DFT results

- monoclinic Ga4Al3As7 [Cm, #8], neutral Ga vacancy (V_{Ga}) (site 3 of 4), 42-atom host supercell, chemical potentials taken from the elemental phases: MACE-MPA-0 (machine-learned potential) energy of formation 2.75 eV
- Hg2Zn3S5, (11-20) film, about 8 Å thick (on the ordered crystal's own axes): r2SCAN+rVV10 ionization energy 6.11 eV
- Hf4N3 [I4/mmm], (100) surface, 9.0 Å film: DFT-r2SCAN mean nearest-neighbor separation 2.200 Å, geometric slab thickness excluding atomic radii 6.976 Å, shortest interatomic distance 2.140 Å
- orthorhombic ordered W0.5Mo0.5Se2 [Pmma, #51]: r2SCAN0 computed largest energy gap near the Fermi level 2.071 eV, computed energy gap between occupied and unoccupied states 2.071 eV; vs experiment: W0.5Mo0.5Se2 (monolayer, P63/mmc): optical gap = 1.57 eV (monolayer, 300 K, photoluminescence)